Simulation summary

1. FeCo2Pt [Pmmm]: EAM (force field) cell volume per atom 11.8 A^3/atom
2. AuAg [R-3m]: PET-OMat-S (machine-learned potential) cell volume per atom 17.9 A^3/atom
3. TiSnSi2S8 [P-42m]: PET-MAD-S 1.6+D3(BJ) (machine-learned potential) cell volume per atom 22.7 A^3/atom
4. FeNiB<sub>2</sub> [Pmn2<sub>1</sub>]: PET-OMat-S (machine-learned potential) cell volume per atom 7.9 A^3/atom
5. TiRuNiAl [P4mm]: PET-OMat-S (machine-learned potential) cell volume per atom 13.6 A^3/atom
6. B1 indium nitride: DFT (PBEsol) cell volume per atom 12.5 A^3/atom [measured: InN (P63mc): volume 15.39 Å³/atom (diffraction)]
7. Ba<sub>2</sub>ZrTiO<sub>6</sub> [Fm-3m]: DFT (PBE) cell volume per atom 14.1 A^3/atom
8. CdHg3STe3 [Pmm2]: DFT (PBE) cell volume per atom 34.1 A^3/atom
9. Mg3ZnSeS3 [Pm-3m]: DFT (PBEsol) cell volume per atom 17.7 A^3/atom
10. Pb<sub>3</sub>CdSeTe<sub>3</sub> [Amm2]: PET-OMat-S (machine-learned potential) cell volume per atom 34.6 A^3/atom
11. AlBP<sub>2</sub> [P-4m2]: WC cell volume per atom 15.7 A^3/atom
12. MgCdZn<sub>2</sub>SeTe<sub>3</sub> [Pm]: PET-OMAD-S+D3(BJ) (machine-learned potential) cell volume per atom 28.1 A^3/atom